{"formula": "3R-WS2", "sg": "R3m", "case": "2D sheet, 2 ML", "xc": "HSE03", "remark": "doubtful", "ionisation energy [eV]": 5.5, "experiment": "WS2 (R3m): ionisation energy = 5.74 eV (film, 1 layer)"}
{"formula": "MoWO6", "sg": "Pm", "case": "2D sheet, thickness 1 layer", "xc": "GGA-PBE", "remark": "doubtful", "ionisation energy [eV]": 8.7}
{"formula": "CuPt-ordered InGaP2", "sg": "R3m", "case": "(11-20) surface, 10.0 Å film", "xc": "rSCAN", "ionisation energy [eV]": 5.5}
{"formula": "Sn4Se5S3", "sg": "Cm", "case": "2D sheet, thickness 1 layer", "xc": "PBE+D3(BJ)", "remark": "doubtful", "ionisation energy [eV]": 6.1}
{"formula": "WZ InAs", "case": "(10-10) face, 3.7 Å thick film", "xc": "HSE06+D3(BJ)", "ionisation energy [eV]": 5.5, "experiment": "InAs (F-43m): ionisation energy = 5.31 eV (photothreshold)"}
{"formula": "ZrHf2S4Te2", "sg": "C2/m", "case": "2D sheet, 2 ML", "xc": "revPBE", "ionisation energy [eV]": 5.4}
{"formula": "Ga2GeSiO7", "sg": "Cm", "case": "(010) surface, 12.2 Å film", "xc": "DFT-LDA", "ionisation energy [eV]": 7.6}
{"formula": "rock salt BaTe", "sg": "Fm-3m", "case": "(110) face, 14.7 Å thick film", "xc": "GGA-PBE", "ionisation energy [eV]": 3.7, "experiment": "BaTe (cubic, Fm-3m): ionisation energy = 4.8 eV (298 K, photoelectric threshold)"}
{"formula": "Si3GeSn2", "sg": "Imm2", "case": "(100) face, 8.3 Å slab, dangling bonds saturated with H", "xc": "GGA-PBE", "ionisation energy [eV]": 4.5}
{"formula": "MgGeO2", "sg": "Pnma", "case": "(001) face, 10.1 Å thick film", "xc": "r2SCAN meta-GGA", "ionisation energy [eV]": 5.6}
{"formula": "Co2GeS2Se", "sg": "P21", "case": "(001) surface, 11.1 Å film", "xc": "GGA-PBE", "ionisation energy [eV]": 5.1}
{"formula": "Al4P3As", "sg": "Cm", "case": "(010) face, 7.9 Å thick film", "xc": "GGA-PBE", "ionisation energy [eV]": 5.7}